Calculated properties

1. TaTiGe2Si2 in F222: PBEsol volume per atom 14.8 Å3/atom
2. NiCoRuSi6 in P3m1, biaxially strained by +3% in the (0001) plane: MACE-MPA-0 (machine-learned potential) volume per atom 14.2 Å3/atom
3. cubic TiBaO3 in Pm-3m, uniaxially strained by -0.5% along [110]: vdW-DF-cx volume per atom 12.6 Å3/atom; vs expt.: unstrained TiBaO3 (Pm-3m): volume = 13.61 Å³/atom (diffraction)
4. Ga2SeS in P-3m1: r2SCAN+D3(BJ) volume per atom 23.1 Å3/atom
5. B8 FeO, uniaxially strained by +4.5% along [11-20]: PBE volume per atom 9.8 Å3/atom; vs expt.: unstrained FeO (R-3m): volume = 10.07 Å³/atom (8 K, diffraction)
6. VWO5 in Pmn21, at 6 GPa: MACE-MPA-0 (machine-learned potential) volume per atom 13.0 Å3/atom
7. HfSSe in P3m1, uniaxially strained by +2% along [11-20]: LDA volume per atom 22.2 Å3/atom
8. Ge3Si in P3m1: MACE-MPA-0 (machine-learned potential) volume per atom 22.7 Å3/atom
9. Co8W2NbTi in P3m1, biaxially strained by +2.25% in the (11-20) plane: PBEsol volume per atom 12.1 Å3/atom
10. VSnS4 in P-3m1, +0.5% uniaxial strain along [1-100]: PBE+D3(BJ) volume per atom 19.6 Å3/atom
11. PdTi2ZrSi4 in Pm, biaxially strained by +1.5% in the (010) plane: PBEsol volume per atom 15.5 Å3/atom
12. rock-salt SiC in Fm-3m: PET-OMAD-S (machine-learned potential) volume per atom 8.2 Å3/atom; vs expt.: SiC (R3m): volume = 10.33 Å³/atom (diffraction)
13. LiAgGa2 in Fm-3m: PBEsol volume per atom 15.7 Å3/atom
14. InCu in R-3m: PBEsol volume per atom 17.3 Å3/atom
15. alpha-ZrSi, biaxially strained by -3% in the (001) plane: r2SCAN volume per atom 16.9 Å3/atom; vs expt.: unstrained ZrSi (Pnma): volume = 17.41 Å³/atom (diffraction)
16. AlB7N8 in Imm2, at 8 GPa: PET-OMat-S+D3(BJ) (machine-learned potential) volume per atom 8.1 Å3/atom
17. skutterudite Os4LaSb12, under 4 GPa pressure: PET-OMAD-S (machine-learned potential) volume per atom 22.8 Å3/atom
18. damiaoite (In2Pt), biaxially strained by -1% in the (001) plane: PET-OMat-S (machine-learned potential) volume per atom 22.4 Å3/atom; vs expt.: unstrained In2Pt (Fm-3m): volume = 21.37 Å³/atom (diffraction)
19. BiTa3N4O4 in Cm: PBEsol volume per atom 14.2 Å3/atom
20. Ga2Sc8AlYN12 in C2/m: PET-OMat-S (machine-learned potential) volume per atom 11.3 Å3/atom
21. PbGe3Se4 in Pm: LDA volume per atom 23.1 Å3/atom
22. HfTiO4 in Pc, -2.4% biaxial strain in the (001) plane: PET-OMat-S (machine-learned potential) volume per atom 10.8 Å3/atom
23. Ge2SnS2Se in Imm2: LDA volume per atom 21.2 Å3/atom
24. Sn2Si3Ge5 in Cm, biaxially strained by +1.2% in the (100) plane: PET-OMAD-S (machine-learned potential) volume per atom 24.2 Å3/atom
25. full-Heusler Co2MnSi: r2SCAN volume per atom 10.9 Å3/atom; vs expt.: volume = 11.09 Å³/atom (diffraction)
26. WLi2O4 in Fd-3m, biaxially strained by +1.2% in the (001) plane: optB88-vdW volume per atom 11.2 Å3/atom; vs expt.: unstrained WLi2O4 (C2/c): volume = 10.36 Å³/atom (diffraction)
27. CdSiN2 in R3m: PBEsol volume per atom 12.1 Å3/atom
28. InN in F-43m, -2.4% biaxial strain in the (001) plane: PBE+D3(BJ) volume per atom 15.5 Å3/atom; vs expt.: unstrained InN (P63mc): volume = 15.39 Å³/atom (diffraction)
29. Cu: GFN1-xTB (tight binding) volume per atom 14.0 Å3/atom; vs expt.: volume = 11.60 Å³/atom (diffraction)
30. AlGaInN3 in P3m1, under 6 GPa pressure: PET-OMat-S (machine-learned potential) volume per atom 12.3 Å3/atom
31. NbZr2CN2 in Imm2: PBEsol volume per atom 11.6 Å3/atom
32. Ge2Si3 in C2/m, +1% biaxial strain in the (001) plane: PBEsol volume per atom 21.5 Å3/atom